First-principles data

zinc-blende mercuric telluride by revPBE+D3(BJ) => volume 34.8 Å³/atom; vs measured: volume 33.85 Å³/atom (diffraction)
MoAg in Cmmm, +2% [001] uniaxial strain, lateral dimensions fixed by LAK => density of states within about 0.2 eV of the Fermi level 0.737 states/eV per atom, energy relative to the unstrained cell 4.540 meV/atom, uniaxial stress, positive in tension 3.890 GPa
Sn<sub>3</sub>SiGe<sub>4</sub> in P-43m, -1.2% isotropic strain within the (001) plane by GFN1-xTB (tight binding) => energy relative to the unstrained cell 1.950 meV/atom, mean in-plane stress, positive in tension -0.984 GPa
GaAlSb<sub>2</sub> in P-4m2 by PET-OMAD-S (machine-learned potential) => elastic constant C44 36.34 GPa, Poisson's ratio (Hill average) 0.257, Vickers hardness (empirical estimate) 4.190 GPa, longitudinal speed of sound in a polycrystal 4.162 km/s, transverse speed of sound in a polycrystal 2.380 km/s, elastic Debye temperature 256.8 K; vs measured: Al0.5Ga0.5Sb (alloy, F-43m): Knoop hardness 335 kgf/mm² (polycrystal)
InAl<sub>4</sub>N<sub>5</sub> in R-3m, -0.75% isotropic strain within the (0001) plane by PBEsol => volume 9.0 Å³/atom
KSrFe<sub>4</sub>As<sub>4</sub> in C2/m, -0.5% axial strain in the [001] direction by SevenNet-0 (machine-learned potential) => volume 19.1 Å³/atom
HfSi<sub>5</sub>N<sub>8</sub> in Pm by GFN1-xTB (tight binding) => hole mass (harmonic mean over directions) 2.451 m_e
CoCu in I4<sub>1</sub>/amd by EAM (force field) => volume 11.4 Å³/atom
W<sub>2</sub>MoN<sub>3</sub> in Imm2, Imm2 ordered phase, 42% dissimilar pairs by optB86b-vdW (remark: doubtful: it includes the strain energy of another functional's geometry) => energy relative to the Imm2 order with 50% unlike pairs 0.963 meV/atom
B2 RuAl in Pm-3m, -1.2% biaxial strain in the (001) plane by r2SCAN (remark: without LO-TO splitting) => highest zone-center phonon frequency 336 cm-1
InGa<sub>2</sub>SbBi<sub>2</sub> in P3m1, -0.75% isotropic strain within the (0001) plane by r2SCAN => volume 32.8 Å³/atom
AgZn in P4/mmm by PET-MAD-S 1.6 (machine-learned potential) => volume 15.6 Å³/atom; vs measured: AgZn (Pm-3m): volume 15.72 Å³/atom (diffraction)
HfN in Fm-3m, on the lattice of NbN by PBE => density of states within about 0.2 eV of the Fermi level 0.276 states/eV per atom, mean Fermi velocity 11.73 10⁵ m/s
HfZrCN in P4/mmm, at 4.5 gigapascals by r2SCAN => density of states within about 0.2 eV of the Fermi level 0.219 states/eV per atom, mean Fermi velocity 9.123 10⁵ m/s
Hf2ZrS2Se4, sheet, -1% biaxial strain in its plane by PBEsol => electron affinity 5.24 eV
Ga2SeS in P-6m2 by PBE0@PBE => calculated smallest direct gap 2.544 eV
CsNiCrF6 in Imma by r2SCAN => largest spin moment on one atom 2.860 μB
Ni<sub>2</sub>InAs in Pmn2<sub>1</sub> by PET-OMat-S (machine-learned potential) => volume 15.3 Å³/atom
Zr₂Rh₄AlBi in R-3m by rVV10 => volume 17.8 Å³/atom
InGaAlP3 in Imm2 by MACE-MPA-0 (machine-learned potential) => lowest optical phonon at the zone centre (negative if imaginary) 76.80 cm⁻¹
Pb2GeSe3 in P3m1, P3m1 order with 17% unlike pairs by HSEsol (remark: doubtful: the cells may differ in a second way, such as a distortion that only some of them made, so their differences needn't come from the stated change) => calculated band gap 0.29 eV
Ruddlesden-Popper Sr<sub>2</sub>ZrO<sub>4</sub>, -1.6% axial strain in the [001] direction by GLLB-SC (remark: doubtful) => hole mass (harmonic mean over directions) 1.849 m_e
CsRbBa<sub>2</sub>Cl<sub>6</sub> in P4/mmm by PBE => volume 44.8 Å³/atom
Cu<sub>2</sub>In<sub>2</sub>S<sub>3</sub>Se in C2 by PBEsol => lowest optical phonon at the zone centre (negative if imaginary) 65.43 cm⁻¹
ScIn2Sb2As in P-6m2 by r²SCAN+D3(BJ) => formation energy -0.34 eV/atom
Li<sub>3</sub>NbO<sub>4</sub> (lithium orthoniobate) in Pnma, lattice fixed to that of Li<sub>3</sub>VO<sub>4</sub> by LDA (remark: doubtful) => hole mass (harmonic mean over directions) 4.436 m_e
MgZnSe<sub>2</sub> in R-3m, +1% axial strain in the [0001] direction by PBE => energy relative to the unstrained cell 0.618 meV/atom, uniaxial stress, positive in tension 1.047 GPa
hexagonal lanthanum oxysulfide, [11-20]–[1-100] shear strain: +6.75% by PBE => mean distance to the nearest neighbour 2.518 Å, shortest distance from S to its first shell of neighbours 2.999 Å, longest distance from S to its first shell of neighbours 3.107 Å
zinc-blende InSb in F-43m by PBE => density 5.384 g/cm³, mean distance to the nearest neighbour 2.872 Å, lattice constant a 6.633 Å, mean distance from the In site to its 4 nearest neighbours 2.872 Å; vs measured: density 5770 kg/m³ (cubic -43m), a = 6.479 Å (cubic)
B2 cobalt aluminide by WC => density of states within about 0.2 eV of the Fermi level 0.433 states/eV per atom, mean Fermi velocity 3.178 10⁵ m/s
GeZrO<sub>4</sub> in P-4m2 by LAK => calculated smallest direct gap 1.711 eV
L12 Pt3In in Pm-3m by PBE => density of states within about 0.2 eV of the Fermi level 0.778 states/eV per atom, mean Fermi velocity 3.844 10⁵ m/s